tetragonal lithium barium platinum oxide LiBa2PtO6 (P4/mmm)
functional: v2-sregTM
density of states within about 0.2 eV of the Fermi level: 1.026 states/eV per atom

rhombohedral intermetallic Mg4Au3Sn (R-3m)
functional: MS-PBEl
energy of formation: -0.52 eV per atom

CoPt2Cu5 (I4/mmm)
functional: GGA-PBEsol
remark: doubtful
spin polarisation near the Fermi level: -69.72 %

rhombohedral Ir4Sb4TeS3 (R3)
functional: DFT-LDA
energy of formation: -0.53 eV per atom

tetragonal intermetallic Ba5Pt2Sn (I4/mcm)
functional: r²SCAN
shear modulus (Hill average): 11.22 GPa
Young's modulus (Hill average): 29.76 GPa
elastic constant C11: 42.27 GPa
elastic constant C12: 28.80 GPa
elastic constant C13: 19.85 GPa
elastic constant C33: 38.21 GPa

trigonal iridium cobalt platinum silicide Ir2CoPtSi2 (P3m1)
functional: rev-vdW-DF2
remark: doubtful: it includes the strain energy of another functional's geometry
energy of formation: -0.37 eV per atom

ScTiPd (P-62m)
functional: GGA-PBEsol
density of states within about 0.2 eV of the Fermi level: 0.923 states/eV per atom

Sr3MgFe2O9 (P3m1)
functional: PET-OMat-S (machine-learned potential)
elastic constant C44: 64.65 GPa
Poisson's ratio (Hill average): 0.243
longitudinal speed of sound in a polycrystal: 6.231 km/s
transverse speed of sound in a polycrystal: 3.629 km/s
elastic Debye temperature: 523.0 K

3R-MoSe2 (R3m), +1% uniaxial strain along [0001]
functional: LAK
hole mass (harmonic mean over directions): 0.980 m_e
lab value: MoSe2 (P63/mmc): hole mass 0.6 m_e (monolayer, 80 K, micro-ARPES)

tetragonal strontium hafnium oxide Sr2HfO4 (I4/mmm), under 15 GPa pressure
functional: GGA-PBEsol
bulk modulus: 196 GPa

orthorhombic intermetallic FeZn5 (Cmmm), same cell size and shape as FeNi5
functional: GGA-PBEsol
mean distance to the nearest neighbour: 2.441 Å
mean distance from the Zn site to its 12 nearest neighbours: 2.460 Å

K2TaAlO6 (Fm-3m), -4.5% uniaxial strain along [001]
functional: r²SCAN
density: 5.454 g/cm³
mean distance to the nearest neighbour: 2.056 Å
shortest distance from K to its first shell of neighbours: 2.716 Å
longest distance from K to its first shell of neighbours: 2.793 Å
mean transverse strain: 1.141 %

rhombohedral calcium indium manganese sulfide Ca2In3MnS8 (R-3m)
functional: SevenNet-l3i5 (machine-learned potential)
energy of formation: -0.93 eV per atom

trigonal cadmium mercury zinc sulfide Cd3Hg2Zn3S8 (P3m1), uniaxial strain ∥ [0001]: -1%
functional: r²SCAN
mean electron mass: 0.14 electron masses

CsRbCdFeH6 (P3m1)
functional: GGA-PBEsol
bulk modulus: 23 GPa

chalcopyrite MgSiAs2, +2.25% shear deformation between [100] and [001]
functional: HSE
calculated smallest direct gap: 1.810 eV
median energy of the optical transitions: 5.070 eV
energy relative to the unstrained cell: 1.744 meV/atom
shear stress: 1.066 GPa
lab value: unstrained MgSiAs2 (I-42d): band gap 1.83 eV

rhombohedral Mg2Hg2SSe3 (R3m), uniaxial strain ∥ [1-100]: -0.75%
functional: r²SCAN
energy relative to the unstrained cell: 0.212 meV/atom
uniaxial stress, positive in tension: -0.326 GPa

orthorhombic BaP2O4H4 (Ccce)
functional: r2SCAN+D3(BJ)
lattice constant a: 6.257 Å
lattice constant b: 14.89 Å
lattice constant c: 6.116 Å
density: 3.117 g/cm³
mean distance to the nearest neighbour: 1.567 Å
shortest distance from P to its first shell of neighbours: 1.403 Å
lab value: a = 6.239, b = 15.584, c = 6.173 Å (296 K, diffraction, on the paper's own axes); BaP2O4H4 (phase not stated): density 2.9 g/cm³ (powder)

rhombohedral intermetallic Zr2AuIn3 (R-3m)
functional: r²SCAN
energy of formation: -0.32 eV per atom

tetragonal intermetallic MnAu9Ni2 (P4/mmm)
functional: GGA-PBEsol
volume: 15.7 Å³ per atom

hexagonal Ti4InN2S (P-6m2), biaxially strained by +2.4% in the (11-20) plane, cell otherwise fixed
functional: PET-OMat-S (machine-learned potential)
energy relative to the unstrained cell: 15.57 meV/atom
mean in-plane stress, positive in tension: 7.309 GPa

monoclinic intermetallic CrWRh10 (Cm)
functional: GGA-PBEsol
mean distance from the Rh site to its 12 nearest neighbours: 2.675 Å

Rb4NiO4 (C2/m)
functional: r²SCAN
energy of formation: -1.22 eV per atom

orthorhombic intermetallic La3Pd4Hg4 (Immm)
functional: OFR2
volume: 22.7 Å³ per atom